First-principles data

r²SCANh gives ErBiW2O9 (Pnma) (remark: 4f levels left out) a calculated least direct gap of 4.27 eV.
PET-OMat (a learned potential that was trained on PBE), at its own relaxed structure and not DFT's predicts that D024 ZrPd3 (P63/mmc) has a volume of 16.3 Å³ per atom. In experiments on it, the volume is 15.74 Å³/atom (diffraction).
HSEsol predicts that rock salt EuS has an elastic constant C33 of 136 GPa, an elastic constant C44 of 28.9 GPa and an elastic constant C66 of 28.9 GPa. As measured, it has a C44 of 27.3 GPa (NaCl type, single crystal).
LDA predicts that Ba$_{2}$O$_{15}$P$_{5}$Rb (#7) has a volume of 14.2 Å³ per atom. Experimentally, Ba2O15P5Rb (Pc) has a volume of 14.94 Å³/atom (173 K, diffraction).